Simulation summary

Within r²SCAN, the neutral Mg_In defect (site 2 of 2) in MgIn2SnO6 (R3) (cell size N_atoms = 40) is found to have a theoretical max. energy gap near E_F of 2.596 eV and a theoretical highest occupied to lowest unoccupied eigenvalue gap of 0.000 eV. Within RPA@r²SCAN, SrSnSeS (Cm) is found to have an E_f of -1.46 eV per atom. Within HSE, the neutral V_Se defect (site 1 of 2) in HgZn2SeTe2 (P1) (24 atoms per supercell, pure elements as reference) (remark: doubtful: it includes the strain energy of another functional's geometry) is found to have a defect formation energy of 2.09 eV. The P_Se defect (site 1 of 2) in NbWS3Se (P3m1) (dopant: P, 12.5%) was studied in GFN1-xTB (tight binding) (remark: doubtful: it relaxed to a cell whose proportions differ from the given one's by over 8%), where its DOS near E_F (about ±0.4 eV) equals 0.598 states/eV per atom. Within SOGGA11, Co5Al3 (Cmmm) is found to have a magnetic moment per atom of 0.42 μB/atom. Within GGA-PBEsol, the (10-10) surface plane of GdLa2O3 (P-3m1) (9.2 Å thick film) is found to have a workfunction of 2.98 eV. Within HISS+SOC, the (100) surface plane of YTaN2O (Pnma) (11.4 Å thick film) is found to have a theoretical bandgap energy of 3.58 eV. As measured, bulk YTaN2O (alloy, Pnma) has a band gap of 2.1 eV (diffuse reflectance). Within r²SCAN, MgCdAgInS4 (Cm) is found to have a volume of 24.3 Å^3/atom. Cd substituting for La in MgLa2GeO6 (R-3) (1 in 6) was studied in rev-vdW-DF2 (remark: doubtful: it includes the strain energy of another functional's geometry), where its energy of substitution equals 8.16 eV. Within GGA-PBEsol, a (110) film of SnAu (about 15 Å thick, with Bi for the outermost Sn) is found to have a workfunction of 4.24 eV. Within LDA+SOC, the neutral V_Mg defect in SrMg2H6 (P4/mmm) (cell size N_atoms = 72) (remark: doubtful: the moment doesn't fit the electron count, so bands are partly filled on this k-mesh) is found to have a total spin magnetic moment of the cell of 0.889 μ_B, a largest local spin magnetic moment μ_spin of 0.260 μ_B and a maximum absolute site-resolved orbital moment m_orb of 0.000 μ_B. The (11-20) surface of Ag2Al7 (P-31m) (10.2 Å film) was studied in r²SCAN, where its surface energy equals 0.97 J m⁻². Within PET-MAD-S 1.6 (machine-learned potential), the (010) surface plane of B3NPAs (Cm) (8.9 Å thick film) is found to have a surface energy of -0.14 J m⁻². Within r²SCAN, the (100) surface of BaMgAuGa2 (Imm2) (6.7 Å film) is found to have an average nearest-neighbor distance ⟨d_NN⟩ of 2.779 angstrom, a film thickness measured between the outermost atomic centers of 4.512 angstrom and a shortest interatomic distance of 2.563 angstrom. Within MS-B86bl, NiV2Se6 (C2/m) is found to have a DOS near E_F (about ±0.4 eV) of 0.310 states/eV per atom. The In_Cd defect in Cd2SnBr6 (C2/m) (1 in every 8 substituted) was studied in PBE0 (remark: doubtful), where its theoretical max. energy gap near E_F equals 1.658 eV. Within HSE, the Se_O defect in Cu2CdO4 (I4_1/a) (dopant: Se, 12.5%) is found to have a theoretical max. energy gap near E_F of 1.166 eV and a theoretical highest occupied to lowest unoccupied eigenvalue gap of 1.166 eV. WMo2Ga (P4_2/mmc) was studied in HSE, where its volume equals 15.0 Å^3/atom. Within GGA-PBEsol, brookite titanium dioxide is found to have a theoretical bandgap energy of 2.34 eV. Experimentally, TiO2 (Pbca) has a band gap of 3.0 eV (brookite). Within SevenNet-0 (machine-learned potential), Y2Sb (I4/mmm) is found to have an E_f of -0.85 eV per atom. Within r²SCAN, the S_F defect (site 1 of 2) in In2TiF6 (C2/m) (1 in every 18 substituted) is found to have a theoretical max. energy gap near E_F of 0.545 eV and a theoretical highest occupied to lowest unoccupied eigenvalue gap of 0.125 eV. A neutral Pt interstitial in Sc6PtBi2 (P31m) (27-atom cell) was studied in GGA-PBEsol, where its DOS near E_F (about ±0.4 eV) equals 1.008 states/eV per atom. Within HSE, CsLiS (P2_1/m) is found to have a volume of 35.4 Å^3/atom. Within HSE, Pt5Ni (Cmmm) is found to have a theoretical bandgap energy of 0.00 eV.